{"compound": "Ra4BiP3H4", "space_group": "R3m, rhombohedral", "method": "HSE", "calculated band gap [eV]": 1.27}
{"compound": "Mg4TaNbN6", "space_group": "Cm, monoclinic", "method": "optB86b-vdW", "calculated band gap [eV]": 2.79}
{"compound": "KInSi", "space_group": "P-6m2, hexagonal", "method": "HSE", "calculated band gap [eV]": 0.38}
{"compound": "Cs2AuBi", "space_group": "Cmcm, orthorhombic", "method": "OFR2", "calculated band gap [eV]": 1.11}
{"compound": "HgCdSSe", "space_group": "Pmm2, orthorhombic", "method": "r²SCAN", "calculated band gap [eV]": 0.31}
{"compound": "MgAg2SiSe4", "space_group": "I-42m, tetragonal", "system": "+3% [001] uniaxial strain", "method": "HSE", "calculated band gap [eV]": 1.71}
{"compound": "K2AlInTe4", "space_group": "I-42m, tetragonal", "method": "r2SCAN+D3(BJ)-ATM", "calculated band gap [eV]": 1.68}
{"compound": "SnSe2", "space_group": "R-3m, rhombohedral", "method": "TPSSh", "calculated band gap [eV]": 0.91, "experimental value": "SnSe2 (P-3m1): band gap = 1.23 eV (piezoreflectance and absorption)"}